formula, space group, system, experimental value, theory, remark, result
1T-hafnium diselenide, -, -, "smallest direct gap = 2.02 eV (1T, reflectivity)", GW (G0W0@PBE), -, calculated lowest direct band-gap energy E_dir 2.129 eV
In2AlGaSe2Te2, -, sheet, -, HSE06+D3(BJ), doubtful, valence band maximum below the vacuum level 6.10 eV
CuAu-ordered GaAs0.5Sb0.5, -, +1% isotropic strain within the (001) plane, -, PET-OMat-S (machine-learned potential), -, lowest optical phonon frequency at Γ (imaginary shown as negative) 63.63 1/cm
PdNi3, R-3m, spins alternating (11-20) planes, -, GGA-PBE, -, average volume per atom 12.1 A^3/atom
2H-CuAlO2, P63/mmc, -, volume = 9.99 Å³/atom (diffraction), MACE-MPA-0 (machine-learned potential), -, average volume per atom 10.3 A^3/atom
ordered BaZrSe1.5Te1.5, No. 187, -, -, GGA-PBEsol, -, formation enthalpy -1.40 eV/atom
ordered MoS0.25Se1.75, No. 6, uniaxial strain ε = -1.2% along [100], -, GFN1-xTB (tight binding), doubtful: it relaxed to a cell whose proportions differ from the given one's by over 8%, calculated lowest direct band-gap energy E_dir 1.126 eV
ordered CoGe0.625Si0.375, No. 146, applied [0001]–[1-100] shear of +4.5%, -, SCAN, -, DOS within ~0.4 eV of EF 0.437 states/eV per atom